{"formula": "spinel MgSc2Se4", "sg": "Fd-3m", "xc": "HSE06 hybrid DFT", "calculated Eg (direct) [eV]": 2.03, "density ρ [g/cc]": 4.10, "formation energy with respect to competing phases [meV atom⁻¹]": -8, "experiment": "optical gap = 2.3 eV (a weak edge, below a stronger one near 2.8 eV, at 295 K, from a Tauc plot of absorption, on a powder)"}
{"formula": "orthorhombic K2PtAs2", "sg": "Cmcm", "xc": "r2SCAN+rVV10", "density ρ [g/cc]": 4.78, "crystal binding energy relative to isolated atoms [eV/atom]": 3.41}
{"formula": "cubic La3Te4", "sg": "I-43d", "xc": "r2SCAN meta-GGA", "volume per atom [Å3/atom]": 33, "experiment": "volume = 31.88 Å³/atom (diffraction)"}
{"formula": "tetragonal Cu2MoTe4", "sg": "I-42m", "xc": "r2SCAN+rVV10", "density ρ [g/cc]": 6.31, "formation energy with respect to competing phases [meV atom⁻¹]": 53, "crystal binding energy relative to isolated atoms [eV/atom]": 3.59}
{"formula": "Cs2PtI6", "sg": "Fm-3m", "xc": "r2SCAN+rVV10 with independent particles and r2SCAN+rVV10's gap, where absorption reaches 1 per μm", "remark": "by direct transitions alone, 0.68 eV above the indirect gap", "photon energy at α = 1 × 10⁴ cm⁻¹ [eV]": 1.24}
{"formula": "hexagonal TmZn5", "sg": "P6/mmm", "xc": "r2SCAN meta-GGA", "bulk modulus [GPa]": 95}
{"formula": "SrZnAl2Si", "sg": "I4mm", "xc": "r2SCAN meta-GGA", "total magnetic moment per atom [μ_B/atom]": 0.0}
{"formula": "monoclinic SrYAgS3", "sg": "C2/m", "xc": "an independent-particle absorption spectrum (r2SCAN, shifted to HSE06's gap)", "IPA optical dielectric constant": 5.78, "Δn(ω→0) in the IPA": 0.034, "long-wavelength refractive index (IPA)": 2.40, "variation of the optical absorption onset with polarisation [eV]": 0.92, "calculated blueshift of the optical absorption onset from the electronic band gap [eV]": 0.86}
{"formula": "monoclinic As2O2Cl6", "sg": "P21/c", "xc": "r2SCAN+rVV10", "electric field gradient Vzz at the As site [10²¹ V/m²]": -5.91, "EFG asymmetry parameter η at As": 0.15, "⁷⁵As nuclear quadrupole resonance (NQR) frequency [MHz]": 22.3, "arsenic-75 nuclear quadrupole coupling [MHz]": 44.4}
{"formula": "orthorhombic NaLiPdP2", "sg": "Cmcm", "xc": "r2SCAN+rVV10", "volume per atom [Å3/atom]": 18}
{"formula": "orthorhombic Si3P2", "sg": "Imma", "xc": "r2SCAN meta-GGA", "formation energy with respect to competing phases [meV atom⁻¹]": 44}
{"formula": "orthorhombic tantalum dioxybromide (TaO2Br)", "sg": "Cmcm", "xc": "r2SCAN, of the electrons alone, at long wavelengths", "linear birefringence": 0.296, "refractive index n": 2.240}